DFT results

| compound | symmetry | system | functional | remark | result | measured |
|---|---|---|---|---|---|---|
| CdSc2Te4 | I-4 | -3% uniaxial strain along [001] | r2SCAN meta-GGA | - | a-axis lattice constant 6.482 Å; lattice constant c 12.38 Å; theoretical density 4.549 g/cm³; mean distance to the closest neighbouring atom 2.805 Å; shortest Cd–neighbor distance in the first coordination shell 2.856 Å; first-shell Cd bond distance (max.) 2.856 Å | - |
| Zn2SO | Cm | +1.5% shear strain between [001] and [100] | DFT (PBEsol) | - | electron effective mass 0.16 m0 | - |
| PtAu | P4/mmm | +0.5% biaxial strain in the (110) plane | PET-OMAD-S (machine-learned potential) | - | volume per atom 15.9 Å³ per atom | - |
| Sn3N4 | I-43d | - | DFT (PBEsol) | - | electron effective mass 0.09 m0 | - |
| trigonal K3NaSe2O8 | - | -1.5% uniaxial strain along [1-100] | SCAN | - | calculated min. direct gap 4.520 eV | - |
| CoAgAl2 | P4/mmm | +2% uniaxial strain along [001] | rVV10 | - | calculated band gap 0.00 eV | - |
| ZnInAlO4 | Imma | +3.38% shear strain between [100] and [001] | r2SCAN meta-GGA | doubtful | hole effective mass mh* harmonically averaged over directions 1.376 m0 | - |
| SnSi2 | I41/amd | - | optB88-vdW | - | volume per atom 21.2 Å³ per atom | - |
| CsHSO4 | P2_1/c | -1% biaxial strain in the (100) plane | DFT (PBE) | - | energy relative to the unstrained structure 0.436 meV per atom; average in-plane stress (σxx + σyy)/2 (tensile > 0) -0.195 GPa | - |
| ZrSi2N4 | Pm | -1.2% uniaxial strain along [010] | DFT (PBE) | - | calculated band gap 2.02 eV | - |
| LaMnZn2 | P4/mmm | -2% uniaxial strain along [100] | DFT (PBEsol) | - | volume per atom 18.3 Å³ per atom | - |
| Hf2ZrSiO8 | P-4m2 | on the lattice of Hf2ZrTiO8 | optB88-vdW | - | calculated band gap 1.53 eV | - |
| Zn7S4Se3 | R3m | R3m order with 14% unlike pairs | PET-MAD-S 1.6 (machine-learned potential) | - | relative energy taking the R3m atomic ordering with 29% unlike-species pairs as zero -0.631 meV per atom | - |
| MgZnSc4O8 | F-43m | +1.2% uniaxial strain along [001] | r2SCAN meta-GGA | - | hole effective mass mh* harmonically averaged over directions 1.133 m0; energy relative to the unstrained structure 0.807 meV per atom; uniaxial stress (+ tensile, − compressive) 1.969 GPa | - |
| HfTaNb2N4 | P4/mmm | - | DFT (PBE) | - | density of states within about 0.2 eV of the Fermi energy 0.432 states/eV per atom | - |
| PtCo3SiS2 | R-3m | - | DFT-LDA | - | magnetization M 0.23 μB per atom | - |
| MoN | P63/mmc | -0.8% uniaxial strain along [0001] | DFT (PBEsol) | - | density of states within about 0.2 eV of the Fermi energy 0.377 states/eV per atom; energy relative to the unstrained structure 1.561 meV per atom; uniaxial stress (+ tensile, − compressive) -5.929 GPa | - |
| NiCu2Zn | P4/mmm | +2% biaxial strain in the (001) plane | RPBE | - | volume per atom 12.6 Å³ per atom | unstrained NiCu2Zn (P4/mmm): volume = 12.01 Å³/atom (diffraction) |
| La2O3 | P6/mmm | - | WC | - | calculated min. direct gap 2.031 eV | La2O3 (C-form, Ia-3): optical gap = 5.6 eV (film, onset of strong absorption, UV absorption edge) |
| NbSi2O6 | C222 | - | DFT (PBE) | - | theoretical density 2.705 g/cm³; mean distance to the closest neighbouring atom 1.661 Å; a-axis lattice constant 4.812 Å; lattice parameter b 9.958 Å; lattice constant c 6.279 Å; average nearest-neighbor distance at the 4-coordinate Nb site 1.908 Å | - |
| InNbN2Br2 | - | two-dimensional (2D) nanosheet | DFT (PBEsol) | doubtful | conduction band minimum below the vacuum level 4.71 eV | - |
| C14 Laves phase TiFe2 | P6_3/mmc | - | DFT (PBEsol) | - | magnetization M 0.35 μB per atom | - |
| Chevrel-phase LiMo6Se8 | R-3 | -3% biaxial strain in the (0001) plane | GFN1-xTB (tight binding) | - | volume per atom 19.8 Å³ per atom | - |
| NbAs | P6_3/mmc | - | DFT (PBE) | - | bulk modulus 154 GPa | NbAs (tetragonal, I41md): bulk modulus = 179.6 GPa (powder, 300 K, high-pressure XRD) |